Within LDA, Sc<sub>2</sub>SbTe (R3m, rhombohedral) (remark: without LO-TO splitting) is found to have a top zone-centre optical mode of 237 cm-1.

magnesium boron nitride (Mg<sub>3</sub>BN<sub>3</sub>) (P6<sub>3</sub>/mmc, hexagonal) was studied in HSE06, where its volume equals 12.4 Å³ per atom. When it is measured, the volume is 12.46 Å³/atom (diffraction).

Rb3CdH5 (I4/mcm) was studied in r2SCAN, where its volume equals 21.4 Å³ per atom.

Within PBEsol, Pd<sub>5</sub>Hg (Cmmm, orthorhombic) is found to have a lowest optical phonon frequency at Γ (imaginary shown as negative) of 101.2 cm-1.